Q: What does DFT (PBEsol) give for wurtzite MgTe ((0001)-plane biaxial strain: -1.5%)?
A: The a is 4.494 Å, the c-axis lattice parameter is 7.516 Å, the volumetric mass density is 3.838 g/cm^3, the mean nearest-neighbour (NN) spacing is 2.770 Å, the shortest Mg–neighbor distance in the first coordination shell is 2.770 Å and the longest Mg–X distance (X = first-shell neighbor) is 2.788 Å.
When unstrained MgTe (P63mc) is measured, a = 4.54, c = 7.395 Å. When unstrained MgTe (hexagonal, P63mc) is measured, the density is 3.86 g/cm³.

Q: What does SevenNet-0 (machine-learned potential) give for In5P2Sb3 (I-4m2)?
A: The cell volume per atom is 32 Å^3/atom.

Q: What does MACE-MPA-0 (machine-learned potential) give for VFeC (No. 156) (under uniaxial strain of +0.8% in the [0001] direction)?
A: The total energy per atom referenced to zero strain is 0.349 meV/atom and the stress along the uniaxial loading direction (positive for tension) is 1.444 GPa.

Q: What does DFT (PBEsol) give for YSc2Ga3N6 (No. 156) (at 6 GPa)?
A: The computed E_g^dir is 1.248 eV.

Task: estimate the DFT (PBEsol) result for ThTi2O6 (No. 15) (under uniaxial strain of +1% in the [010] direction).
Answer: lowest zone-centre optic mode frequency (negative when imaginary) 78.56 cm^-1, average high-frequency dielectric constant 5.770 and directionally averaged long-wavelength refractive index 2.402

Task: estimate the DFT (PBE) result for ZnMn2Se4 (No. 227) (+1.5% strain along [001], no Poisson relaxation).
Answer: magnetization M 1.1 Bohr magnetons per atom

Task: estimate the MS2 result for rock-salt CoO (Fm-3m) (remark: not the ground state).
Answer: density of states within about 0.2 eV of the Fermi energy 2.189 states/eV per atom, Fermi velocity averaged over the Fermi surface 1.178 10⁵ m/s, spin polarization near the Fermi level -71.10 % and largest single-site spin moment (m_max) 2.336 μ_B
Measurements on CoO (Fm-3m) find an ordered moment of 3.8 μB (for Co, bulk).

Task: estimate the DFT-LDA result for ordered W0.5Mo0.5Te2 (No. 187).
Answer: computed E_g^dir 0.980 eV

Q: What does HSE06@PBE give for HfSnS4 (No. 164)?
A: The computed E_g^dir is 2.543 eV.

Task: estimate the r2SCAN meta-GGA result for Ca2FeMoSb4 (No. 115) (at 6 GPa).
Answer: density of states within about 0.2 eV of the Fermi energy 0.444 states/eV per atom, spin polarization near the Fermi level -3.46 % and largest single-site spin moment (m_max) 2.682 μ_B

Task: estimate the PBE+U result for orthorhombic TbCoO3.
Answer: a 5.468 Å, unit-cell edge length b 7.437 Å and c-axis lattice parameter 5.189 Å
In the lab, TbCoO3 (Pnma) shows a = 5.389, b = 7.405, c = 5.203 Å (0.25 K, neutron powder diffraction, on the paper's own axes).

Q: What does r2SCAN meta-GGA give for NbMo3C2N2 (No. 156) ((0001)-plane biaxial strain: +3.6%)?
A: The cell volume per atom is 11 Å^3/atom.

Q: What does optB88-vdW give for TaNb4As5 (C2/m)?
A: The formation enthalpy is -0.3 eV/atom.

Q: What does DFT (PBE) give for cubic GaAs (remark: doubtful: it includes the strain energy of another functional's geometry)?
A: The energy difference ΔE with respect to the wurtzite phase is -12.92 meV/atom.

Q: What does r2SCAN meta-GGA give for ordered BaZr0.5Ti0.5O3 (No. 123) (under uniaxial strain of +1.6% in the [110] direction)?
A: The average lateral strain is -0.367 %.

Q: What does WC give for a 2D slab of SnZnSeTe (remark: doubtful)?
A: The work function φ is 4.8 eV.